First-principles data

Calculations on Al2NP in P3m1 with hybrid DFT (HSE06) yield a cell volume per atom of 15 A^3/atom.

Calculations on intermetallic HfTi2Cu3 in P-3m1 with PET-OMat-S (machine-learned potential) yield a cell volume per atom of 15 A^3/atom.

Calculations on tin oxide (Sn4O) in Pm-3m with DFT (PBEsol) yield a cell volume per atom of 23 A^3/atom.

Calculations on silver gallium bismuth selenide (AgGa2BiSe2) in I-4m2 with DFT (PBEsol) yield a cell volume per atom of 27 A^3/atom.

With hybrid DFT (HSE06), we obtain for barium carbonate in C2/m a cell volume per atom of 16 A^3/atom. In the lab, BaCO3 (Pnma) shows a volume of 15.22 Å³/atom (diffraction).

With r2SCAN+D3(BJ)-ATM, we obtain for ZrSn2Ga in I4/mmm a cell volume per atom of 21 A^3/atom.

Calculations on LiAu2Sn in Fm-3m with hybrid DFT (HSE06) yield a cell volume per atom of 18 A^3/atom.

With OFR2, we obtain for cubic perovskite BaNbO3 a cell volume per atom of 14 A^3/atom. Experiment gives it a volume of 13.18 Å³/atom (diffraction).